Simulation summary

Crystal & Space group & System & Theory & Remark & Result & observed \\
\hline
orthorhombic TiVO₄ & No. 26 & - & r²SCAN+U & - & mean atomic volume 11.1 Å3/atom & - \\
tetragonal NaAlSiS₄ & No. 82 & - & HSEsol & - & net magnetization 0.00 μB/atom & - \\
orthorhombic AgCuB₂S₄ & No. 17 & - & HSEsol & - & calculated smallest direct gap 2.76 eV; density 4.51 g/cm^3 & - \\
cubic perovskite RbPaO₃ & - & - & r²SCAN & - & ΔH_f -3.36 eV/atom & - \\
rhombohedral ordered Ba₀.₅Ca₀.₅Se & No. 166 & - & r²SCAN+rVV10 & the crystal is unstable & reaction energy for release of solid selenium 4.51 eV per Se atom & - \\
hexagonal SmRh₂Al₃ & No. 191 & - & PBE & - & mean atomic volume 17.6 Å3/atom & - \\
tetragonal KAuTl₄Se₂ & No. 140 & - & r²SCAN+rVV10 & - & density 8.88 g/cm^3; formation energy with respect to competing phases 61 meV atom⁻¹; cohesive energy 2.88 eV/atom & - \\
monoclinic Cu₂SeS₄ & No. 5 & - & PBE & - & density 2.55 g/cm^3; formation energy with respect to competing phases 156 meV atom⁻¹; cohesive energy 3.09 eV/atom & - \\
cinnabar-type HgSe & P3121 & - & optB86b-vdW & - & mean atomic volume 26.4 Å3/atom & HgSe (F-43m): volume 28.15 Å³/atom (diffraction) \\
MgTiH4 & P4/mmm & no spin & r²SCAN & - & ΔH_f -0.34 eV/atom & - \\
orthorhombic CuNi₃O₄ & No. 65 & - & r²SCAN & - & net magnetization 0.12 μB/atom & - \\
hexagonal K₂SO₄ (potassium sulfate) & No. 186 & - & HSE06 & - & calculated smallest direct gap 6.44 eV; density 2.35 g/cm^3; formation energy with respect to competing phases 31 meV atom⁻¹ & K2SO4 (arcanite, Pnma): density 2.66 g/cm³ (298 K) \\
cubic RbFeO₂ (rubidium ferrite) & No. 227 & - & r²SCAN+U & - & net magnetization 0.00 μB/atom & - \\
triclinic Re₃Te₂S₂Cl & No. 2 & - & HSE06 & - & calculated bandgap 1.38 eV & - \\
Mn3Ge2 & C2/m & - & r²SCAN & - & highest magnetic moment on any atom 4.32 Bohr magnetons; spontaneous magnetization 0.00 T; Fermi-level spin polarization magnitude 0.0 %; ferromagnetic stabilization energy relative to the lowest competing magnetic order -10 meV per magnetic atom & - \\
rhombohedral PbSnF₆ & No. 148 & - & HSE06 & - & calculated bandgap 6.71 eV & - \\